First-principles data

CdZnSeTe in I-4m2 by Stillinger-Weber (force field) => atomic volume 28.0 Å^3/atom
Mo2PtNi in Pmmm, lattice parameters set to Fe2PtNi values by vdW-DF-cx => DOS near EF (about ±0.2 eV) 0.820 states/eV per atom, average vF 3.548 10⁵ m/s
RbGaCuAs2 in P-4m2 by DFT-PBEsol => calculated band-gap energy 0.00 eV
orthorhombic barium diiodide by HSE06@PBE => calculated direct band gap 4.418 eV
Hf2ZrNiSi4 in Pm, uniaxial strain ∥ [010]: -1% by optB88-vdW => DOS near EF (about ±0.2 eV) 0.552 states/eV per atom
La2RuAlO6 in R-3, uniaxial strain ∥ [0001]: -0.5% by DFT-PBEsol => mean transverse strain ε_trans 0.165 %
MnP-type palladium monosilicide in Pnma by DFT-PBE => DOS near EF (about ±0.2 eV) 0.273 states/eV per atom
half-Heusler ScNiSb by DFT-PBEsol => Voigt-Reuss-Hill Poisson ratio ν_VRH 0.237, vL (polycrystal) 5.600 km s⁻¹, polycrystalline transverse sound velocity 3.286 km s⁻¹, ΘD (elastic) 412.1 K
LaI3 in P63/m by PET-MAD-S 1.6 (machine-learned potential) => atomic volume 40.0 Å^3/atom
ordered Ge0.5Sn0.5O in P4mm by DFT-PBEsol => second-order elastic constant C33 48.06 GPa, second-order elastic constant C44 27.93 GPa
SiGe in Imm2 by GW (G₀W₀@PBE) => calculated band-gap energy 1.01 eV [measured: Si0.5Ge0.5 (alloy, amorphous): optical gap = 1.45 eV (film, hydrogenated a-Si,Ge:H, about 50 at.% Ge, glow discharge, Tauc plot)]
Cd2AsBr in P3m1 by DFT (LDA) => atomic volume 28.7 Å^3/atom
ScIn3Al2N6 in P3m1, +1.5% uniaxial strain along [0001] by DFT-PBEsol => mean transverse strain ε_trans -0.422 %
ordered Ga0.25Al0.75As in R3m by DFT-PBE => a 4.055 Å, c 39.70 Å, crystallographic density Dx 3.969 g/cm³, average nearest-neighbour interatomic distance 2.481 Å
GaAl2As3 in P3m1 by HSE06@PBE => calculated band-gap energy 1.89 eV
CuZr in Cm, -1.5% biaxial strain in the (010) plane by PET-OMAD-S (machine-learned potential) => strain energy per atom 3.067 meV atom⁻¹, average in-plane stress (tensile positive) -1.976 GPa
MgMnTe2 in P-4m2 by DFT-PBE (remark: not the ground state) => magnetization M 1.25 μ_B/atom
zinc-blende ZnS in F-43m by Stillinger-Weber (force field) => modulus of rigidity (Hill average) 21.84 GPa, isotropic Young's modulus in the Voigt–Reuss–Hill (VRH) scheme 60.00 GPa, total energy with respect to the R3m structure -0.01 meV atom⁻¹ [measured: shear modulus = 33 GPa (cubic, polycrystal, 293 K), Young's modulus = 74.5 GPa (Cleartran grade)]
V3Co4NiSi4 in Pm, (001) biaxial strain, ε = -2.4% by DFT-PBE => magnetization M 0.12 μ_B/atom
ZnGeN2 (zinc germanium dinitride) in R3m, under biaxial strain of +1.6% in the (0001) plane, other dimensions fixed by PET-OMAD-S (machine-learned potential) (remark: without LO-TO splitting) => highest phonon wavenumber at q = 0 (without LO–TO splitting) 742 cm^-1 [measured: unstrained ZnGeN2 (Pna21): highest zone-centre phonon = 785.9 cm⁻¹ (single crystal, polarized micro-Raman)]
L10 PtPd in P4/mmm by vdW-DF-C09 => calculated band-gap energy 0.00 eV
SiO2 in Cmce, +1% uniaxial strain along [010] by DFT-PBEsol => a 9.069 Å, unit cell dimension b 10.30 Å, c 9.009 Å, crystallographic density Dx 1.896 g/cm³, average nearest-neighbour interatomic distance 1.612 Å, shortest O–X distance (X in the first shell) 1.610 Å [measured: unstrained SiO2 (phase not stated): density = 2.66 g/cm³ (298 K)]
PtSSe, 2D slab by DFT-PBE => calculated band-gap energy 1.49 eV
CoPtAl2 in P4/mmm by DFT-PBE => crystallographic density Dx 9.620 g/cm³, average nearest-neighbour interatomic distance 2.551 Å, a 3.002 Å, c 5.898 Å, ⟨dNN⟩ (Pt site, 8-fold coordination) 2.659 Å